DFT results

compound  symmetry  functional  remark  energy of formation [eV per atom]  measured
Fe3Co2Ni  P4/mmm  r2SCAN  doubtful: it includes the strain energy of another functional's geometry  -0.14  -
Cs2SnI6  Fm-3m  r2SCAN  doubtful: it includes the strain energy of another functional's geometry  -1.23  -
CdZnTe2  R3m  MACE-MPA-0 (machine-learned potential)  -  -0.48  -
AlCl3  C2/m  LDA  -  -1.91  formation enthalpy -704.3 kJ/mol (298.15 K, evaluated thermochemical table)
CuLaSb₂  P4/nmm, tetragonal  r²SCAN+rVV10  doubtful: it includes the strain energy of another functional's geometry  -0.84  -
HfSiO₄  F4̄3m, cubic  PBEsol  -  -3.10  HfSiO4 (hafnon (zircon structure), I41/amd): formation enthalpy -2050.6 kJ/mol (298 K, drop solution calorimetry)
CSi₅  C2/m, monoclinic  LDA  doubtful: it includes the strain energy of another functional's geometry  0.43  -
monoclinic GaAlO₃  -  MACE-MPA-0 (machine-learned potential)  -  -2.57  -